First-principles data

Within r²SCANh, C$_{6}$H$_{5}$FN$_{2}$ (P$\bar{1}$) (pressurized to 6 GPa) is found to have a computed lowest direct bandgap of 4.117 eV. Within HSE06, LaGaO$_{3}$ (Pm$\bar{3}$m) is found to have a computed lowest direct bandgap of 5.019 eV. Measurements on LaGaO3 (Pnma) find a band gap of 4.4 eV. Within r²SCAN0, BaPbSnO$_{4}$ (Cmc2$_{1}$) is found to have a computed lowest direct bandgap of 5.407 eV. Within sX-LDA, CsMg$_{3}$ZnSbAs$_{2}$ (Pmm2) is found to have a computed lowest direct bandgap of 1.073 eV. γ-Ba$_{4}$Ta$_{2}$O$_{9}$ (P6$_{3}$/m) (+2.4% [1$\bar{1}$00] uniaxial strain, lateral dimensions fixed) was studied in LC-ωPBE, where its computed lowest direct bandgap equals 10.96 eV. C$_{22}$H$_{15}$F$_{2}$O$_{6}$P (P1) was studied in HSE06+D3(BJ), where its computed lowest direct bandgap equals 4.632 eV. TiSOCl6 (P-1) (at 1 GPa) was studied in r²SCAN+D3(BJ), where its computed lowest direct bandgap equals 2.704 eV. Within HSE06, Pb3TeSeI2 (Cm) is found to have a computed lowest direct bandgap of 1.795 eV. bcc SF$_{6}$ (Im$\bar{3}$m) was studied in HSE06+D3, where its computed lowest direct bandgap equals 9.321 eV. Within GW (G0W0 from PBEsol), RuO4 (C2/c) (-1% biaxial strain in the (001) plane) is found to have a computed lowest direct bandgap of 4.794 eV. YCuSe$_{2}$ (C2/m) was studied in HSE06, where its computed lowest direct bandgap equals 2.131 eV, its directionally averaged hole effective mass (harmonic mean) equals 0.562 m₀, its VRH shear modulus G equals 26.94 GPa, its E$_{VRH}$ equals 68.82 GPa, its isotropic Poisson ratio (VRH) equals 0.277 and its aggregate compressional wave velocity V$_{P}$ equals 3.993 km/s. Within PBEsol, In3AlP2As2 (Cmm2) is found to have a computed lowest direct bandgap of 0.624 eV.